First-principles data

[GGA-PBEsol] TiAl (titanium aluminide) (P-6m2), at 4 gigapascals: average volume per atom = 15.6 Å³/atom
[PET-OMat-S (machine-learned potential)] LiMnPO4 (lithium manganese phosphate) (Pnma), (001) in-plane biaxial strain of +1.2%: average volume per atom = 11.3 Å³/atom; vs observed: unstrained LiMnPO4 (Pnma): volume = 10.81 Å³/atom (diffraction)
[rev-vdW-DF2] Mo4Se3Te5 (Pm), (001) in-plane biaxial strain of -3%: length of lattice vector a = 5.788 Å, unit-cell parameter b = 3.343 Å, unit-cell parameter c = 13.92 Å, mass density = 7.759 g/cm3, nearest-neighbor distance averaged over all atoms = 2.606 Å, minimum first-shell coordination distance d_min of Mo = 2.527 Å
[SevenNet-l3i5 (machine-learned potential)] LaBiAl2O6 (P42/mcm): average volume per atom = 11.1 Å³/atom
[SevenNet-l3i5 (machine-learned potential)] NaSeH (Pbcm): lowest Γ-point phonon frequency excluding acoustic modes (imaginary reported as negative) = -94.31 cm-1
[GGA-PBEsol] VNF (Cmmm) (remark: not the ground state): formation energy = -1.43 eV atom⁻¹
[GGA-PBEsol] CuAl3 intermetallic (R-3m) (remark: doubtful): density of states within about 0.2 eV of the Fermi energy = 0.360 states/eV per atom
[MACE-MPA-0 (machine-learned potential)] WMo5N6 (tungsten molybdenum nitride) (C2/m): average volume per atom = 9.9 Å³/atom
[GLLB-SC] Ag5PS4Cl2 (Amm2), (010) in-plane biaxial strain of +1.6%: CBM effective mass = 0.25 m_e
[GGA-PBEsol] HfWC (Pnma): density of states within about 0.4 eV of the Fermi energy = 0.411 states/eV per atom
[PET-OMat-S (machine-learned potential)] Ta2Cr3CN4 (Amm2): B_0 = 297 GPa
[GGA-PBE] La4InSnSi4 (lanthanum indium tin silicide) (P4/m), at 6 gigapascals: average volume per atom = 23.4 Å³/atom
[GGA-PBE] trigonal strontium digermanide (remark: without LO-TO splitting): highest-frequency Γ mode without LO–TO splitting = 211 cm-1
[GGA-PBE] CsSrI3 (Pm-3m) (remark: doubtful): harmonic mean of the directional hole effective masses = 1.304 m_e
[GGA-PBEsol] Cd3Y2In3 intermetallic (P-6m2): density of states within about 0.2 eV of the Fermi energy = 0.551 states/eV per atom
[HSE] Mo2SSe3 (Pmn2_1), (001) in-plane biaxial strain of -2.4%: calculated minimum direct band gap = 1.608 eV
[GGA-PBEsol] HfZr3O8 (hafnium zirconium oxide) (Cmmm), at 6 gigapascals (remark: doubtful): harmonic mean of the directional hole effective masses = 0.700 m_e
[HSE] In2Ga2Se3Te (P3m1): calculated VBM–CBM gap = 0.60 eV
[DFT-LDA] CuO (cupric oxide) (Cmce) (remark: doubtful: it includes the strain energy of another functional's geometry): formation energy = -0.60 eV atom⁻¹; vs observed: CuO (monoclinic, C2/c): formation enthalpy = -155 kJ/mol (298 K)
[RPBE] Co3NiSi4 (R3): density of states within about 0.2 eV of the Fermi energy = 0.391 states/eV per atom
[GGA-PBE] Ir (iridium), at 4 gigapascals: calculated VBM–CBM gap = 0.00 eV; vs observed: Ir (fcc, Fm-3m) at ambient pressure: band gap = 0 eV (a metal, no gap)
[HSE] Sn3S2Se4 (P3m1): calculated minimum direct band gap = 1.701 eV
[r²SCAN] PbZnS2 (P3m1) (remark: doubtful: it includes the strain energy of another functional's geometry): formation energy = -0.67 eV atom⁻¹
[GGA-PBEsol] TiN (titanium nitride) (P6_3/mmc): density of states within about 0.2 eV of the Fermi energy = 0.351 states/eV per atom
[r²SCAN] half-Heusler VFeSb, fixed NbFeSb cell (remark: doubtful): net magnetization = 0.00 Bohr magnetons per atom
[MACE-MPA-0+D3(BJ) (machine-learned potential)] Hf3Zr2Se10 (hafnium zirconium selenide) (P-3m1): formation energy = -1.37 eV atom⁻¹
[HSE] In4V2O7 (indium vanadium oxide) (P-3m1): calculated minimum direct band gap = 1.304 eV
[SevenNet-0 (machine-learned potential)] FeZnTe2 (iron zinc telluride) (R3m) (remark: not the ground state; without LO-TO splitting): highest-frequency Γ mode without LO–TO splitting = 205 cm-1
[r²SCAN] Ge7Si (P3m1), (0001) in-plane biaxial strain of +3%: average volume per atom = 23.6 Å³/atom
[GGA-PBEsol] cubic spinel Mn3O4 (Fd-3m): mass density = 5.180 g/cm3, nearest-neighbor distance averaged over all atoms = 1.987 Å, length of lattice vector a = 8.372 Å, average distance from the Mn site to its first coordination shell = 1.995 Å; vs observed: a = 8.7 Å (γ, cubic); Mn3O4 (hausmannite, I41/amd): density = 4.873 g/cm³ (293 K, X-ray density)
[GGA-PBEsol] GeSi3O8 (P312), P312 order with 50% unlike pairs: ΔE vs. P3 order = 0.088 meV per atom
[GGA-PBE] TiPdSi (F-43m): ν_VRH = 0.338, v_L (polycrystal) = 6.172 km s⁻¹, S-wave velocity of the polycrystalline material = 3.055 km s⁻¹, θ_D from the mean sound velocity = 397.1 K